Simulation summary

| Formula | Symmetry | Functional | Remark | Incompressibility [GPa] | observed |
|---|---|---|---|---|---|
| cubic ordered GaAs$_{0.25}$Sb$_{0.75}$ | P$\bar{4}$3m, #215 | r2SCAN | - | 57 | - |
| cubic Ge$_{6}$Hf$_{4}$Pt$_{7}$ | Im$\bar{3}$m, #229 | PET-OMat-S (machine-learned potential) | - | 159 | - |
| orthorhombic manganese telluride (MnTe) | Cmc2$_{1}$, #36 | r2SCAN | - | 40 | MnTe (P63/mmc): bulk modulus = 54 GPa |
| monoclinic GeHf$_{5}$N$_{8}$ | Pm, #6 | MACE-MPA-0 (machine-learned potential) | - | 97 | - |
| trigonal GaInO$_{6}$Sc$_{2}$ | P$\bar{3}$m1, #164 | MACE-MPA-0+D3(BJ) (machine-learned potential) | - | 155 | - |
| cubic CrGa$_{6}$LaSc | F$\bar{4}$3m, #216 | PET-OMat-S (machine-learned potential) | - | 80 | - |
| tetragonal CMoNTi | P4/mmm, #123 | PET-OMat-S (machine-learned potential) | - | 284 | - |
| zinc blende hafnium carbide | - | LAK | - | 165 | HfC (rock salt, Fm-3m): bulk modulus = 243 GPa (single crystal, from measured single-crystal elastic constants) |
| Cd3SSeTe | P3m1 | PET-OMat-S+D3(BJ) (machine-learned potential) | - | 48 | - |
| hexagonal titanium disulfide (TiS$_{2}$) | P6$_{3}$mc, #186 | PBE+D3(BJ) | - | 43 | TiS2 (P-3m1): bulk modulus = 45.9 GPa (by x-ray diffraction under pressure) |
| Ba2PbSb2 | Cmc21 | PET-OMat-S (machine-learned potential) | - | 26 | - |
| orthorhombic zinc indium selenide (ZnIn$_{2}$Se$_{4}$) | Ama2, #40 | SevenNet-0+D3(BJ) (machine-learned potential) | - | 36 | - |
| cubic Fe$_{2}$TaTi | Fm$\bar{3}$m, #225 | PBEsol | - | 225 | - |
| orthorhombic Ag$_{3}$In$_{3}$Sb$_{2}$ | Pmm2, #25 | MACE-MPA-0 (machine-learned potential) | - | 39 | - |
| rhombohedral Cd$_{6}$SSe$_{5}$ | R3, #146 | Stillinger-Weber (force field) | - | 55 | - |
| monoclinic magnesium titanate (MgTiO$_{3}$) | C2/m, #12 | rigid-ion Morse (force field) | doubtful: it relaxed to a cell whose proportions differ from the given one's by over 8% | 99 | MgTiO3 (R-3): bulk modulus = 161 GPa (single crystal, high-pressure single-crystal X-ray diffraction) |